Relaxed structures from a DFT study of Ti on Al's site in AlP (F-43m)

They can include metastable forms and reference structures, such as a clean host or a free molecule. Learned potentials proposed many of the starting structures, and made any amorphous part.

A periodic cell (Al26P27Ti, charge -2, net moment 3 μB), relaxed in HSE06:
54
Lattice="-8.2175 0 8.2175 0 8.2175 8.2175 -8.2175 8.2175 0" pbc="T T T"
P -4.108 4.107 4.11
P -6.849 6.853 4.106
P -9.583 9.59 4.109
Al -10.954 5.47 5.483
Al -5.489 5.484 5.485
Al -8.211 8.216 5.483
Al -10.942 10.949 5.491
P -6.841 4.107 6.843
P -4.102 6.847 6.848
P -6.838 9.598 6.842
P -9.585 6.851 6.856
P -12.331 9.591 6.851
P -9.582 12.337 6.855
Al -8.214 5.463 8.22
Al -10.955 8.217 8.225
Al -5.476 8.216 8.215
Ti -0.005 8.214 8.214
Al -13.708 10.953 8.246
Al -8.213 10.955 8.22
Al -10.943 13.7 8.241
P -9.592 4.107 9.594
P -12.333 6.85 9.585
P -6.846 6.852 9.584
P -15.018 9.635 9.641
P -9.592 9.597 9.596
P -4.103 9.592 9.587
P -12.329 12.329 9.578
P -6.851 12.34 9.583
P -9.626 15.017 9.639
Al -10.949 5.483 10.949
Al -13.71 8.23 10.95
Al -5.491 10.952 10.946
Al -8.217 8.217 10.957
Al -16.41 10.954 10.951
Al -10.96 10.964 10.967
Al -13.696 13.687 10.954
Al -8.233 13.698 10.956
Al -10.945 16.414 10.954
P -9.585 6.849 12.328
P -12.327 9.581 12.325
P -6.848 9.592 12.329
P -15.071 12.333 12.316
P -9.583 12.331 12.336
P -12.325 15.077 12.327
Al -10.947 8.228 13.698
Al -13.692 10.965 13.685
Al -8.237 10.956 13.701
Al -16.414 13.695 13.699
Al -13.705 16.414 13.703
P -9.644 9.642 15.003
P -15.027 15.018 15.016
P -12.323 12.329 15.073
Al -10.946 10.956 16.411
Al -13.71 13.702 16.414

A periodic cell (Al26P27Ti, charge -3, net moment 2 μB), relaxed in HSE06:
54
Lattice="-8.2175 0 8.2175 0 8.2175 8.2175 -8.2175 8.2175 0" pbc="T T T"
Al -5.495 8.226 2.733
P -4.108 4.103 4.11
P -6.849 6.854 4.102
P -9.581 9.589 4.109
Al -10.948 5.471 5.489
Al -5.49 5.484 5.482
Al -8.205 8.212 5.484
Al -10.939 10.94 5.493
P -6.838 4.114 6.838
P -4.102 6.847 6.848
P -6.834 9.603 6.836
P -9.581 6.858 6.86
P -12.332 9.589 6.854
P -9.581 12.331 6.857
Ti -8.223 0.011 8.213
Al -8.213 5.46 8.221
Al -10.95 8.214 8.23
Al -5.481 8.214 8.21
Al -8.212 10.944 8.221
Al -13.713 10.955 8.246
Al -10.936 13.695 8.238
Al -5.5 13.697 8.2
P -9.594 4.114 9.6
P -12.335 6.851 9.585
P -6.848 6.859 9.58
P -15.012 9.643 9.647
P -9.595 9.602 9.602
P -4.1 9.591 9.584
P -12.331 12.334 9.577
P -6.85 12.335 9.581
P -9.619 15.01 9.632
Al -5.483 5.471 10.949
Al -5.495 10.943 10.945
Al -10.936 16.409 10.947
Al -10.948 5.483 10.951
Al -8.221 8.213 10.957
Al -16.409 10.955 10.951
Al -10.957 10.966 10.97
Al -8.229 13.693 10.95
P -9.586 6.849 12.331
P -12.327 9.584 12.325
P -6.849 9.591 12.33
P -15.073 12.342 12.31
P -9.582 12.341 12.34
P -12.325 15.083 12.328
Al -10.945 8.223 13.697
Al -13.696 10.967 13.681
Al -8.238 10.958 13.701
Al -16.419 13.689 13.703
Al -13.715 16.409 13.71
P -9.651 9.651 14.997
P -15.035 15.011 15.022
P -12.323 12.334 15.073
Al -10.942 10.96 16.411

A periodic cell (Al26P27Ti, charge +1), relaxed in DD-RSH-CAM:
54
Lattice="-8.2175 0 8.2175 0 8.2175 8.2175 -8.2175 8.2175 0" pbc="T T T"
Al -2.746 2.749 0.031
Al -5.446 5.453 0.026
Al -5.479 2.749 2.742
Al -0.028 2.754 2.748
Al -2.743 5.483 2.743
Al -2.763 0.04 2.762
Al -8.194 5.452 2.77
Al -5.463 8.205 2.755
P -4.107 4.115 4.108
P -6.85 6.857 4.112
P -9.585 9.594 4.118
Al -0.025 5.455 5.449
Al -5.454 0.039 5.455
Al -2.739 2.747 5.478
Al -8.189 2.751 5.473
Al -10.949 5.483 5.487
Al -5.475 5.481 5.472
Al -8.217 8.22 5.487
Al -2.75 8.204 5.47
Al -5.482 10.949 5.484
P -6.849 4.128 6.847
P -9.585 6.854 6.848
P -4.117 6.856 6.847
P -12.316 9.593 6.85
P -6.85 9.591 6.85
P -9.583 12.328 6.85
Al -5.468 2.755 8.185
Al -8.217 5.489 8.219
Al -2.769 5.454 8.189
Al -10.947 8.218 8.217
Al -5.486 8.22 8.218
Al -8.218 10.95 8.218
Ti -8.209 16.374 8.226
P -9.588 4.126 9.588
P -12.322 6.859 9.587
P -6.848 6.854 9.585
P -15.074 9.597 9.574
P -9.586 9.59 9.586
P -4.121 9.595 9.587
P -12.334 12.322 9.593
P -6.852 12.329 9.583
P -9.619 15.049 9.614
Al -5.486 5.483 10.95
Al -8.216 8.217 10.948
Al -10.95 10.95 10.952
P -9.587 6.858 12.322
P -12.323 9.598 12.328
P -6.851 9.593 12.316
P -15.059 12.32 12.32
P -9.594 12.319 12.337
P -12.325 15.062 12.326
P -15.035 15.049 15.037
P -9.569 9.587 15.086
P -12.316 12.318 15.06

A periodic cell (Al26P27Ti, net moment 1 μB), relaxed in DD-RSH-CAM:
54
Lattice="-8.2175 0 8.2175 0 8.2175 8.2175 -8.2175 8.2175 0" pbc="T T T"
Al -5.486 2.748 2.74
Al -2.764 0.018 2.752
P -4.112 4.121 4.107
P -6.855 6.863 4.095
P -9.586 9.6 4.1
Al -5.461 0.017 5.46
Al -2.736 2.747 5.473
Al -10.955 5.48 5.477
Al -5.489 5.488 5.47
Al -8.221 8.224 5.474
P -6.854 4.118 6.839
P -9.588 6.856 6.845
P -4.118 6.859 6.836
P -12.324 9.604 6.844
P -6.853 9.597 6.846
P -9.59 12.342 6.843
Al -10.963 2.751 8.216
Al -5.477 2.756 8.211
Al -13.668 5.464 8.221
Al -8.22 5.481 8.216
Al -2.773 5.465 8.208
Al -10.958 8.224 8.213
Al -5.481 8.224 8.215
Al -8.221 10.966 8.214
Ti -8.212 16.378 8.221
P -9.59 4.117 9.587
P -12.321 6.858 9.59
P -6.853 6.859 9.584
P -15.03 9.627 9.601
P -9.588 9.596 9.583
P -4.119 9.604 9.585
P -12.335 12.327 9.586
P -6.852 12.341 9.584
P -9.672 15.031 9.623
Al -8.214 2.748 10.952
Al -10.952 5.487 10.959
Al -5.485 5.482 10.952
Al -13.689 8.233 10.958
Al -8.221 8.224 10.958
Al -10.959 10.958 10.954
Al -8.228 13.696 10.959
P -9.589 6.862 12.334
P -12.329 9.595 12.323
P -6.855 9.6 12.327
P -15.066 12.329 12.324
P -9.588 12.329 12.324
P -12.329 15.069 12.324
Al -8.214 5.477 13.685
Al -10.966 8.236 13.692
Al -13.695 10.958 13.695
Al -8.228 10.961 13.697
P -14.989 15.027 15.021
P -9.622 9.619 15.053
P -12.321 12.328 15.063

A periodic cell (Al26P27Ti, charge -1, net moment 2 μB), relaxed in DD-RSH-CAM:
54
Lattice="-8.2175 0 8.2175 0 8.2175 8.2175 -8.2175 8.2175 0" pbc="T T T"
P -4.109 4.112 4.11
P -6.845 6.851 4.098
P -9.591 9.591 4.104
Al -5.481 5.485 5.481
Al -8.217 8.215 5.468
Al -10.95 10.956 5.484
P -6.846 4.113 6.846
P -9.589 6.853 6.846
P -4.101 6.851 6.845
P -12.33 9.592 6.843
P -6.847 9.586 6.848
P -9.585 12.337 6.851
Al -8.216 5.476 8.218
Al -10.967 8.216 8.218
Al -5.467 8.215 8.22
Al -13.694 10.958 8.235
Al -8.216 10.959 8.219
Al -10.963 13.688 8.241
Ti -8.216 16.422 8.218
P -9.588 4.114 9.589
P -12.336 6.85 9.59
P -6.845 6.852 9.591
P -9.587 9.586 9.588
P -4.104 9.592 9.593
P -15.007 9.658 9.646
P -12.33 12.323 9.585
P -6.849 12.338 9.586
P -9.645 15.002 9.645
Al -10.954 5.484 10.955
Al -13.693 8.248 10.959
Al -8.216 8.216 10.969
Al -16.418 10.959 10.958
Al -10.959 10.958 10.961
Al -5.483 10.957 10.952
Al -13.69 13.691 10.962
Al -8.242 13.687 10.965
Al -10.955 16.412 10.957
P -9.589 6.85 12.334
P -12.325 9.592 12.328
P -6.842 9.592 12.332
P -15.067 12.325 12.321
P -9.586 12.322 12.333
P -12.326 15.076 12.327
Al -10.957 8.245 13.695
Al -13.693 10.959 13.693
Al -8.234 10.958 13.696
Al -16.411 13.687 13.691
Al -10.96 13.692 13.692
Al -13.695 16.412 13.698
P -9.648 9.66 15.005
P -15.006 15.001 15.008
P -12.32 12.322 15.067
Al -10.956 10.959 16.42
Al -13.687 13.686 16.411

A periodic cell (Al26P27Ti, charge -3), relaxed in DD-RSH-CAM:
54
Lattice="-8.2175 0 8.2175 0 8.2175 8.2175 -8.2175 8.2175 0" pbc="T T T"
Al -2.744 5.472 2.729
Al -5.525 8.214 2.723
Al -8.201 10.93 2.731
P -4.119 4.089 4.104
P -6.865 6.845 4.097
P -9.59 9.568 4.106
Al -5.499 5.482 5.476
Al -8.215 8.198 5.486
Al -2.748 8.212 5.471
Al -10.944 10.929 5.483
Al -8.224 13.66 5.481
P -6.843 4.113 6.826
P -4.108 6.84 6.846
P -12.338 9.587 6.848
P -6.845 9.594 6.831
P -9.594 6.842 6.864
P -9.598 12.316 6.861
Al -5.509 2.737 8.239
Al -8.217 5.446 8.219
Al -10.961 8.206 8.224
Al -5.498 8.202 8.205
Al -8.22 10.933 8.219
Al -10.932 13.702 8.247
Al -5.516 13.671 8.204
P -9.606 4.101 9.6
P -12.349 6.839 9.576
P -6.862 6.852 9.577
P -15.038 9.621 9.611
P -9.61 9.593 9.602
P -4.102 9.567 9.575
P -12.34 12.335 9.573
P -6.866 12.322 9.583
P -9.583 15.048 9.585
Al -5.499 5.465 10.944
Al -5.498 10.928 10.93
Al -8.251 13.702 10.934
Al -10.933 16.378 10.938
Al -8.229 8.207 10.954
Al -10.968 10.963 10.963
P -9.598 6.838 12.329
P -12.345 9.576 12.304
P -6.857 9.592 12.317
P -15.084 12.331 12.299
P -9.598 12.344 12.329
P -12.342 15.072 12.326
Al -5.505 8.201 13.7
Al -13.715 10.958 13.676
Al -8.238 10.966 13.685
Al -10.96 13.681 13.704
P -9.654 9.645 14.976
P -15.036 14.99 15.004
P -12.332 12.321 15.067
Ti -8.202 8.23 16.357
Al -10.951 10.943 16.411

A periodic cell (Al26P27Ti, charge -2, net moment 3 μB), relaxed in DD-RSH-CAM:
54
Lattice="-8.2175 0 8.2175 0 8.2175 8.2175 -8.2175 8.2175 0" pbc="T T T"
P -4.108 4.107 4.11
P -6.847 6.854 4.104
P -9.582 9.591 4.111
Al -10.951 5.471 5.485
Al -5.489 5.482 5.484
Al -8.21 8.215 5.483
Al -10.941 10.951 5.491
P -6.842 4.109 6.843
P -4.102 6.849 6.846
P -6.839 9.597 6.843
P -9.584 6.853 6.857
P -12.328 9.592 6.851
P -9.582 12.337 6.856
Al -8.213 5.465 8.22
Al -10.954 8.216 8.226
Al -5.478 8.215 8.214
Al -13.704 10.957 8.244
Al -8.213 10.954 8.22
Al -10.95 13.693 8.239
Ti -8.221 16.422 8.216
P -9.591 4.11 9.593
P -12.334 6.851 9.587
P -6.847 6.854 9.582
P -9.591 9.597 9.595
P -4.106 9.593 9.586
P -15.01 9.65 9.648
P -12.329 12.328 9.583
P -6.851 12.341 9.582
P -9.644 15.003 9.655
Al -10.948 5.481 10.95
Al -5.492 10.953 10.946
Al -5.481 5.471 10.952
Al -13.706 8.236 10.953
Al -8.217 8.215 10.956
Al -16.411 10.958 10.955
Al -10.958 10.96 10.965
Al -8.233 13.691 10.962
Al -10.952 16.419 10.96
P -9.588 6.851 12.33
P -12.327 9.585 12.325
P -6.85 9.594 12.327
P -15.068 12.333 12.316
P -9.586 12.33 12.336
P -12.325 15.073 12.327
Al -10.95 8.234 13.695
Al -13.695 10.962 13.687
Al -8.237 10.96 13.698
Al -16.415 13.688 13.693
Al -13.699 16.419 13.696
P -9.651 9.654 14.998
P -15.01 15.005 14.999
P -12.323 12.328 15.068
Al -10.95 10.96 16.412
Al -13.703 13.694 16.414

A periodic cell (Al26P27Ti, charge -3, net moment 2 μB), relaxed in DD-RSH-CAM with forces of up to 0.11 eV/Å left:
54
Lattice="-8.2175 0 8.2175 0 8.2175 8.2175 -8.2175 8.2175 0" pbc="T T T"
P -4.107 4.103 4.111
P -6.848 6.856 4.1
P -9.581 9.589 4.108
Al -10.949 5.472 5.487
Al -5.489 5.483 5.48
Al -8.206 8.211 5.483
Al -10.937 10.942 5.493
P -6.838 4.117 6.838
P -4.102 6.849 6.847
P -6.834 9.604 6.836
P -9.582 6.858 6.858
P -12.33 9.59 6.853
P -9.581 12.334 6.859
Al -8.213 5.462 8.221
Al -10.95 8.212 8.23
Al -5.481 8.212 8.21
Al -8.213 10.943 8.221
Al -13.71 10.956 8.243
Al -10.945 13.69 8.238
P -9.595 4.118 9.599
P -12.335 6.853 9.586
P -6.847 6.86 9.582
P -9.595 9.603 9.601
P -4.103 9.591 9.585
P -12.332 12.333 9.576
P -6.851 12.338 9.58
P -9.632 14.999 9.643
P -15.004 9.655 9.654
Al -5.495 10.945 10.944
Al -10.94 16.411 10.949
Al -10.95 5.483 10.953
Al -5.482 5.47 10.951
Al -13.707 8.231 10.954
Al -8.222 8.211 10.956
Al -16.411 10.957 10.952
Al -10.958 10.964 10.968
Al -8.231 13.687 10.957
P -9.587 6.852 12.332
P -12.327 9.587 12.326
P -6.849 9.592 12.329
P -15.074 12.341 12.31
P -9.582 12.338 12.341
P -12.326 15.086 12.328
Al -10.949 8.227 13.695
Al -13.697 10.966 13.682
Al -8.238 10.958 13.701
Al -16.42 13.684 13.697
Al -13.711 16.411 13.708
P -9.658 9.66 14.992
P -15.021 14.998 15.01
P -12.32 12.332 15.072
Ti -8.22 8.219 16.433
Al -10.944 10.96 16.413
Al -13.708 13.69 16.416
